cubic SrTiO3 [Pm-3m] by GLLB-SC => electron band mass 0.74 mₑ [observed: electron mass 1.5 mₑ (a cyclotron mass, at a low temperature, by quantum oscillations, on electron-doped single crystals)]
Pb5Zr3Sn2O15 [R3m] by PBE => electron band mass 0.67 mₑ